Simulation summary

DFT-HSE06 predicts that Be3SeS2 in Cc has a net moment of 0.0 μB/atom.

DFT-HSE06 gives BeLa2SiO2 in P63/mmc a computed band gap of 1.0 eV.

vdW-DF3-opt2 gives Tl2Ge2S3 in R-3m a net moment of 0.0 μB/atom.

DFT-r2SCAN gives LuRbO2 in R-3m a bulk modulus of 94 GPa.

r2SCAN+U predicts that Y7HfGeW7O32 in P1 (remark: the magnetic order is undecided) has a largest atomic moment of 0.44 μB, a magnetisation of 0.14 T and a lead of parallel spins over the best other order of -0.5 meV per magnetic atom.

DFT-r2SCAN gives MoMgCa2O6 in P-1 a computed band gap of 2.7 eV.

DFT-r2SCAN gives the (0001) surface of Tl2Sc6Sb3Se6 in P-31m a work function of 3.7 eV.

r2SCAN+rVV10 predicts that PdZnF6 in R-3 has a density of 5.08 g/cm³, an energy above competing phases of -78 meV/atom and a cohesive energy of 3.33 eV/atom. In experiments on it, the density is 4.9 g/cm³ (LiSbF6 type, X-ray).

DFT-r2SCAN gives V12PtMg5O36 (10-1) in P-1 a surface energy of 0.6 J/m2.

DFT-r2SCAN gives Al2CoFe in Fm-3m (no spin) a density of 6.17 g/cm³, a cohesive energy of 4.47 eV/atom and a states at Fermi level of 0.536 per eV per atom.

DFT-r2SCAN predicts that Y3Au4Zn2 in Amm2 has a volume of 21 Å³/atom.

DFT-PBEsol predicts that SnPt3 in P-6m2 has a volume of 16 Å³/atom. Experimentally, SnPt3 (Pm-3m) has a volume of 16.00 Å³/atom (diffraction).

DFT-r2SCAN gives Sr3P2O (0001) in R-3c a surface energy of 0.8 J/m2.

DFT-r2SCAN predicts that Hf2CdMgN4 in P2/c has a volume of 12 Å³/atom.

DFT-HSE06 predicts that AlCuF4 in P21/c has a volume of 13 Å³/atom.

r2SCAN+rVV10 gives Li2Sr2Sn2Te5 in P-3m1 an energy of formation of -1.1 eV/atom.

r2SCAN+rVV10 gives Al3InMg2Te4Se4 in P2 an energy of formation of -0.9 eV/atom.

DFT-HSE06 predicts that Hg3K2S4 in Pbcn has a computed least direct gap of 2.68 eV and a computed band gap with spin-orbit coupling of 2.67 eV.

DFT-r2SCAN gives AlIr6Co in P4/mmm a shear modulus of 150 GPa and a Young's modulus of 388 GPa.

DFT-HSE06 predicts that AlN has an energy of formation of -1.5 eV/atom. When it is measured, the formation enthalpy is -76.1 kcal/mol, or -1.65 eV/atom (298 K, dissociation pressure).

DFT-r2SCAN predicts that Nb2Mo7C6O2N2 in P-3m1 has a density of 8.10 g/cm³, an energy above competing phases of 84 meV/atom, a cohesive energy of 6.64 eV/atom and a states at Fermi level of 0.26 per eV per atom.

vdW-DF-cx predicts that MgHg2 in R3m has a density of 10.68 g/cm³, an energy above competing phases of 51 meV/atom and a states at Fermi level of 0.34 per eV per atom.

DFT-r2SCAN predicts that Pt2W3C2 in P63/mmc has a computed band gap of 0.0 eV.

DFT-r2SCAN predicts that ZrFeSb in F-43m has an energy of formation of -0.4 eV/atom.

r2SCAN+rVV10 predicts that AlSi2C2N in Cmc21 has a net moment of 0.0 μB/atom.

vdW-DF-cx gives SnSeS in R3m a density of 5.13 g/cm³ and an energy above competing phases of 21 meV/atom.

r2SCAN+rVV10 predicts that FeSe in I-4m2 (remark: the magnetic order is undecided) has a net moment of 0.0 μB/atom.

r2SCAN+rVV10 predicts that AgS3 in C2 has a shear modulus of 10 GPa and a Young's modulus of 28 GPa.

a learned potential, quasi-harmonic to first order, on a structure that the potential relaxed and DFT didn't predicts that T′-La2CuO4 in I4/mmm has a mean linear thermal expansion at 300 K by a learned potential of 10.2 10⁻⁶/K, a mean linear thermal expansion from 300 to 1000 K by a learned potential of 11.3 10⁻⁶/K, a mean Grüneisen parameter at 300 K by a learned potential of 1.73, a thermal pressure coefficient at 300 K by a learned potential of 4.23 MPa/K, a thermal expansion along a at 300 K by a learned potential of 9.1 10⁻⁶/K and a thermal expansion along b at 300 K by a learned potential of 9.1 10⁻⁶/K. Experimentally, La2CuO4 (Cmce) has a linear thermal expansion coefficient of 13.8 10⁻⁶/K (293 to 1273 K, mean value).

DD-r2SCANH with spin-orbit coupling gives Zn2P2O7 in C2/c a computed band gap of 8.0 eV.

DFT-HSE06 gives WTi2Cr3O16 in P21/m a computed band gap of 2.9 eV.

r2SCAN+rVV10 predicts that InS in R3m has a net moment of 0.0 μB/atom.